Relaxed structures from a DFT study of interstitial F in CdS (P63mc)

They can include metastable forms and reference structures, such as a clean host or a free molecule. Learned potentials proposed many of the starting structures, and made any amorphous part.

A periodic cell (Cd24FS24, charge +1), relaxed in r2SCAN+rVV10 with forces of up to 0.37 eV/Å left:
49
Lattice="8.2872 0 -6.7361 -4.1436 7.1769 -6.7361 4.1436 7.1769 6.7361" pbc="T T T"
F 5.253 9.559 -10.794
Cd 4.142 4.772 -10.066
Cd 1.922 8.234 -10.016
S 4.112 4.765 -7.552
S 2.038 8.335 -7.534
S 6.221 8.367 -7.525
Cd 4.107 9.573 -6.793
Cd 2.041 5.934 -6.715
Cd 6.159 5.968 -6.716
Cd -0.037 9.551 -6.728
Cd 6.187 13.122 -6.739
S 7.761 2.709 -4.405
S 4.179 9.633 -4.262
S 4.172 2.423 -4.219
S -2.077 5.913 -4.247
S 2.054 5.978 -4.191
S 6.079 6.101 -4.204
S 0.144 9.584 -4.203
S 8.309 9.58 -4.197
S 6.219 13.116 -4.21
Cd 2.098 1.211 -3.36
Cd 0.005 4.719 -3.431
Cd 2.212 8.367 -3.376
Cd 6.213 8.471 -3.358
Cd 4.113 11.983 -3.362
Cd 4.106 4.794 -3.329
Cd 8.162 5.083 -3.315
Cd -0.012 11.964 -3.348
Cd -1.443 8.016 -3.151
S -0.057 4.84 -0.895
S 10.256 8.311 -0.889
S 2.014 1.225 -0.812
S 4.116 4.759 -0.809
S 8.233 4.795 -0.834
S 2.051 8.351 -0.845
S 6.162 8.366 -0.834
S -0.031 11.95 -0.828
S 4.108 11.954 -0.832
Cd -0.132 2.417 -0.288
Cd 2.037 13.165 -0.053
Cd 2.038 5.957 -0.03
Cd 6.162 5.987 0.023
Cd 8.226 9.544 -0.021
Cd 0.015 9.571 0.022
Cd 4.098 9.561 -0.001
S 2.044 5.926 2.507
S 4.146 9.514 2.533
S 6.194 6.005 2.553
Cd 2.058 8.32 3.315
